Computed values

When the VSn$_2$ (010) surface (No. 70) (slab thickness = 4.7 Å) is calculated with GGA-PBEsol, the electron work function is 4.25 eV.

When the (001) surface of Ta2WSi6 (C222) (13.0 Å film) is calculated with GGA-PBEsol, the electron work function is 4.07 eV.

We ran LDA on a (001)-oriented slab of MgCuAl$_2$ (≈14 Å thick, Al → Cd substitution at the outermost Al sites) and found that its electron work function is 3.97 eV.

When the B2 NiAl (110) surface (No. 221) (slab thickness = 12.3 Å) is calculated with GGA-PBE, the electron work function is 4.78 eV. Experiment gives the (110) surface of NiAl (Pm-3m) a work function of 4.81 eV (CsCl structure (B2), (110) face, photoemission low-energy cutoff).